{"formula": "Cu2ZnGeSe4", "sg": "I-4", "xc": "TPSS", "remark": "doubtful: it includes the strain energy of another functional's geometry", "ΔEf [eV atom⁻¹]": -0.28}
{"formula": "tausonite (strontium titanium oxide)", "case": "neutral Va_Sr center, supercell size: 35 atoms, reference: pure elements", "xc": "DFT (PBEsol)", "E_form [eV]": 8.78}
{"formula": "CuPt-ordered In2PAs", "sg": "R3m", "case": "(11-20) surface, 4.2 Å film", "xc": "SCAN", "valence band maximum below the vacuum level [eV]": 5.44}
{"formula": "orthorhombic GeS", "sg": "Pnma", "case": "sheet, 3 layers", "xc": "HSE06@PBE", "electron affinity (EA) [eV]": 3.28, "measured": "GeS (Pnma): electron affinity = 4.11 eV (photoemission ionisation energy minus band gap)"}
{"formula": "tetragonal Ga4Mo2Sc", "sg": "I4/mmm, tetragonal", "case": "(101) surface, thickness t = 4.1 Å", "xc": "DFT (PBE)", "remark": "doubtful: it includes the strain energy of another functional's geometry", "surface energy per unit area [J m-2]": 1.14}
{"formula": "trigonal Mg2STe", "sg": "P3m1, trigonal", "case": "(11-20) surface, thickness t = 6.4 Å", "xc": "DFT (PBEsol)", "electron affinity (EA) [eV]": 3.14}
{"formula": "CuAu-ordered GaInSb2", "case": "neutral Li_i center, supercell size: 32 atoms, reference: pure elements", "xc": "DFT-LDA", "remark": "doubtful", "E_form [eV]": -0.30}
{"formula": "orthorhombic Sn3PbO8", "sg": "Cmmm, orthorhombic", "case": "neutral Va_Sn center (site 1 of 2), 24-atom simulation cell", "xc": "DFT (PBEsol)", "mean outward relaxation of the nearest neighbours around the defect [Å]": 0.085, "maximum host-atom displacement [Å]": 0.123}
{"formula": "rhombohedral AlInSb2", "sg": "R3m, rhombohedral", "case": "(11-20) surface, thickness t = 4.5 Å", "xc": "HSE06@PBE", "electron affinity (EA) [eV]": 3.53}
{"formula": "MnAu4", "sg": "I4/m", "case": "(110) surface, 13.6 Å film", "xc": "PET-OMat-S (machine-learned potential)", "surface energy per unit area [J m-2]": 1.00}
{"formula": "Ge4Se3S", "case": "Sb_S center in a sheet, on 1 of 4 sublattice sites", "xc": "revPBE", "remark": "doubtful", "total magnetic moment per cell [μB]": 0.313, "largest local magnetic moment (spin contribution) [μB]": 0.034}
{"formula": "monoclinic SiSn", "sg": "Cm, monoclinic", "case": "neutral Va_Si center (site 2 of 5), supercell size: 30 atoms, chemical potential limit: Sn-rich", "xc": "r²SCAN+rVV10", "remark": "doubtful: it includes the strain energy of another functional's geometry", "E_form [eV]": 2.28}
{"formula": "SnSSe", "sg": "Cm", "case": "sheet, 1 layer", "xc": "PBE+D3(BJ)", "ΔEf [eV atom⁻¹]": -0.37}
{"formula": "hexagonal niobium(IV) carbide", "sg": "P6_3/mmc, hexagonal", "case": "(10-10) surface, thickness t = 21.6 Å", "xc": "DFT (PBE)", "vacuum work function [eV]": 3.53, "measured": "NbC (Fm-3m): work function = 3.8 eV"}
{"formula": "monoclinic In4SbAs3", "sg": "Cm, monoclinic", "xc": "DFT (PBEsol)", "remark": "doubtful: it includes the strain energy of another functional's geometry", "ΔEf [eV atom⁻¹]": -0.16}
{"formula": "monoclinic AlCuCo2", "sg": "C2/c, monoclinic", "case": "(001) surface, thickness t = 6.2 Å", "xc": "r2SCAN meta-GGA", "density of states N(E) averaged over approximately EF ± 0.2 eV [states/eV per atom]": 0.524, "spin polarization P close to the Fermi level [%]": -38.33, "largest local magnetic moment (spin contribution) [μB]": 1.818}
{"formula": "Ruddlesden-Popper Ba2SnO4", "sg": "I4/mmm", "case": "(001) surface, 13.3 Å film", "xc": "DFT (PBEsol)", "⟨dNN⟩ [Å]": 2.257, "geometric slab thickness excluding atomic radii [Å]": 10.75, "shortest nearest-neighbor distance [Å]": 2.047}
{"formula": "Cd2Hg3Se2Te3", "sg": "Imm2", "case": "(100) surface, 4.5 Å film", "xc": "DFT (PBEsol)", "valence band maximum below the vacuum level [eV]": 5.14}
{"formula": "trigonal Mo3TaS5Se3", "sg": "P3m1, trigonal", "case": "In_Mo center (next to 6 S), dopant: In, 11.1%", "xc": "rev-vdW-DF2", "remark": "doubtful: differences from other cells or methods may come from unequal k-meshes, smearings or other settings", "total magnetic moment per cell [μB]": 0.261}
{"formula": "orthorhombic GaIn4As5", "sg": "Imm2, orthorhombic", "case": "(100) surface, thickness t = 8.6 Å", "xc": "HSE06 hybrid DFT", "valence band maximum below the vacuum level [eV]": 5.33}
{"formula": "monoclinic In6N5P", "sg": "Cm, monoclinic", "case": "Ga_In center (site 4 of 6), on 1 of 18 sublattice sites", "xc": "DFT (PBE)", "a-axis length [Å]": 13.55, "cell parameter along the b axis [Å]": 3.631, "c-axis lattice parameter [Å]": 8.706, "average bond length at the dopant site (4 nearest neighbors) [Å]": 2.106, "per-atom volume change ΔV/V0 [%]": -1.486}
{"formula": "indium monoarsenide", "case": "(110)-oriented slab, approximately 9 Å thick, with N on the outermost As sites", "xc": "DFT (PBE)", "electron affinity (EA) [eV]": 4.59}
{"formula": "CoNiSi2As2", "sg": "R3m", "case": "(11-20) surface, 6.1 Å film", "xc": "PET-OMat-S (machine-learned potential)", "surface energy per unit area [J m-2]": 0.78}
{"formula": "monoclinic ReNbGe4", "sg": "C2/m, monoclinic", "case": "(100) surface, thickness t = 12.4 Å", "xc": "DFT (PBEsol)", "vacuum work function [eV]": 4.86}
{"formula": "trigonal Mg3SSe2", "sg": "P3m1, trigonal", "case": "(11-20) surface, thickness t = 6.2 Å", "xc": "DFT (PBEsol)", "valence band maximum below the vacuum level [eV]": 5.97}
{"formula": "tetragonal Al2CuNi", "sg": "P4/mmm, tetragonal", "case": "(110) surface, thickness t = 4.1 Å", "xc": "DFT (PBEsol)", "vacuum work function [eV]": 4.73}
{"formula": "trigonal Pd2Te2SeS", "sg": "P3m1, trigonal", "case": "neutral Se_Pd center (next to 6 Te), 36-atom simulation cell", "xc": "PBE+D3(BJ)", "mean outward relaxation of the nearest neighbours around the defect [Å]": 0.153, "maximum host-atom displacement [Å]": 0.188}
{"formula": "orthorhombic Sn8AuNi", "sg": "C222, orthorhombic", "case": "(010) surface, thickness t = 5.8 Å", "xc": "r2SCAN meta-GGA", "vacuum work function [eV]": 4.32}
{"formula": "thortveitite-type YDS", "case": "(110) surface, thickness t = 5.4 Å", "xc": "DFT (PBE)", "valence band maximum below the vacuum level [eV]": 6.16}
{"formula": "cubic Rh4ZnMgO8", "sg": "F-43m, cubic", "xc": "DFT (PBE)", "compression modulus [GPa]": 172}
{"formula": "orthorhombic Al2PtTa", "sg": "Pmc2_1, orthorhombic", "case": "(010) surface, thickness t = 17.0 Å", "xc": "DFT (PBEsol)", "surface energy per unit area [J m-2]": 2.50}
{"formula": "A15 niobium stannide", "sg": "Pm-3n, cubic", "xc": "DFT (PBE)", "remark": "doubtful", "density of states N(E) averaged over approximately EF ± 0.4 eV [states/eV per atom]": 1.091}